Band gap, by material and method

### CuAlBr4 (P-42c)
| source | value | notes |
|---|---|---|
| expt. | 4.39 eV | optical gap, powder, diffuse reflectance onset |
| HSE06+D3 | 4.04 eV | calculated |
| DD-r²SCANH with spin-orbit coupling | 5.32 eV | calculated |
| rev-vdW-DF2 | 2.13 eV | calculated |
| r²SCAN | 2.69 eV | calculated |
| r²SCAN+rVV10 | 2.71 eV | calculated |
| HSE | 3.99 eV | calculated |
| r²SCAN+D4 | 2.74 eV | calculated |

### LuNiAl (P-62m)
| source | value | notes |
|---|---|---|
| expt. | 0 eV | a metal, no gap |
| r²SCAN | 0.00 eV | calculated |

### Zr3Bi (Pm-3n)
| source | value | notes |
|---|---|---|
| expt. | 0 eV | A15, a metal, no gap |
| r²SCAN | 0.00 eV | calculated |
| r²SCAN+rVV10 | 0.00 eV | calculated |

### Ce3Sn7 (Cmmm)
| source | value | notes |
|---|---|---|
| expt. | 0 eV | Ce3Sn7 type, a metal, no gap |
| r²SCAN | 0.00 eV | calculated |

### AgCuS (Cmc21)
| source | value | notes |
|---|---|---|
| expt. | 0.9 eV | room-temperature orthorhombic (beta), optical diffuse reflectance |
| r²SCAN | 0.20 eV | calculated |

### La3Se4 (I-43d)
| source | value | notes |
|---|---|---|
| expt. | 0 eV | Th3P4 type, a metal, no gap |
| HSE | 0.00 eV | calculated |
| GGA-PBEsol | 0.00 eV | calculated |
| r²SCAN | 0.00 eV | calculated |
| GGA-PBE | 0.00 eV | calculated |
| r²SCAN+rVV10 | 0.00 eV | calculated |

### BeS (F-43m)
| source | value | notes |
|---|---|---|
| expt. | 5.5 eV | - |
| HSE | 4.08 eV | calculated |
| dielectric-dependent hybrid r²SCAN | 4.77 eV | calculated |
| r²SCAN+rVV10 | 3.53 eV | calculated |

### 8H-SiC
| source | value | notes |
|---|---|---|
| expt. | 2.86 eV | 8H, indirect, exciton gap |
| GGA-PBEsol | 1.66 eV | calculated |
| r²SCAN | 2.13 eV | calculated |
| rSCAN | 2.16 eV | calculated |
| LDA | 1.72 eV | calculated |
| mBJ | 2.73 eV | calculated |
| GGA-PBE | 1.77 eV | calculated |
| HSE | 2.66 eV | calculated |
| PBE+D2 | 1.79 eV | calculated |

### PuRh2 (Fd-3m)
| source | value | notes |
|---|---|---|
| expt. | 0 eV | a metal, no gap |
| r²SCAN | 0.00 eV | calculated |
| SOGGA | 0.00 eV | calculated |
| GGA-PBEsol | 0.00 eV | calculated |
| PBEsol+SOC | 0.00 eV | calculated |
| HSE | 0.00 eV | calculated |
| HSEsol | 0.00 eV | calculated |
| optB86b-vdW | 0.00 eV | calculated |

### Bi2Ge3Te6 (R-3m)
| source | value | notes |
|---|---|---|
| expt. | 0.24 eV | 0 K, intrinsic conductivity against temperature |
| HSE | 0.94 eV | calculated |
| r²SCAN | 0.71 eV | calculated |
| rev-vdW-DF2 | 0.52 eV | calculated |
| GW (G₀W₀@r²SCAN) | 0.92 eV | calculated |
| LDA | 0.62 eV | calculated |
| r²SCAN+D4 | 0.71 eV | calculated |
| optB88-vdW | 0.66 eV | calculated |
| r²SCAN+rVV10 | 0.66 eV | calculated |

### fcc Ca (Fm-3m)
| source | value | notes |
|---|---|---|
| expt. | 0 eV | fcc, a metal, no gap |
| r²SCAN+D4 | 0.00 eV | calculated |
| r²SCAN | 0.00 eV | calculated |
| GGA-PBEsol | 0.00 eV | calculated |
| HSE | 0.00 eV | calculated |
| RPBE | 0.00 eV | calculated |
| GGA-PBE | 0.00 eV | calculated |
| revPBE | 0.00 eV | calculated |
| vdW-DF-cx | 0.00 eV | calculated |

### cheremnykhite (Pb3Zn3V2TeO14)
| source | value | notes |
|---|---|---|
| expt. | 3.68 eV | trigonal |
| HSE | 4.31 eV | calculated |
| GW (G₀W₀@r²SCAN) | 4.83 eV | calculated |
| r²SCAN+rVV10 | 3.37 eV | calculated |
| r²SCAN | 3.49 eV | calculated |
| DD-r²SCANH with spin-orbit coupling | 4.85 eV | calculated |

### Zr2Ni (I4/mcm)
| source | value | notes |
|---|---|---|
| expt. | 0 eV | a metal, no gap |
| AM05 | 0.00 eV | calculated |
| SCAN | 0.00 eV | calculated |
| GGA-PBEsol | 0.00 eV | calculated |
| RPBE | 0.00 eV | calculated |
| r²SCAN | 0.00 eV | calculated |
| WC | 0.00 eV | calculated |
| GGA-PBE | 0.00 eV | calculated |
| LDA | 0.00 eV | calculated |

### NaCuZrSe3 (Pnma)
| source | value | notes |
|---|---|---|
| expt. | 1.0 eV | powder, diffuse reflectance |
| TASK | 0.80 eV | calculated |
| HSE | 1.04 eV | calculated |
| r²SCAN | 0.51 eV | calculated |
| r²SCAN+rVV10 | 0.47 eV | calculated |
| DD-RSH-CAM with spin-orbit coupling | 1.30 eV | calculated |

### BaLa2ZnO5 (I4/mcm)
| source | value | notes |
|---|---|---|
| expt. | 4.7 eV | optical gap, roughly, from a Tauc plot for an indirect gap, at an unstated temperature, by diffuse reflectance, on a powder |
| r²SCAN0 | 5.72 eV | calculated |
| GGA-PBE | 3.19 eV | calculated |
| r²SCAN | 3.60 eV | calculated |
| LDA | 3.02 eV | calculated |
| GW (G₀W₀@r²SCAN) | 5.37 eV | calculated |
| GGA-PBEsol | 3.05 eV | calculated |
| HSE | 4.66 eV | calculated |
| PBE0 | 5.41 eV | calculated |

### AgTe (Pnma)
| source | value | notes |
|---|---|---|
| expt. | 0.73 eV | orthorhombic |
| r²SCAN | 0.55 eV | calculated |
| HLE17, on the r²SCAN+rVV10 structure | 0.53 eV | calculated |
| r²SCAN+D4 | 0.56 eV | calculated |
| mBJ | 0.63 eV | calculated |
| HSE | 0.84 eV | calculated |
| GGA-PBEsol | 0.27 eV | calculated |
| AM05 | 0.27 eV | calculated |
| SCAN | 0.41 eV | calculated |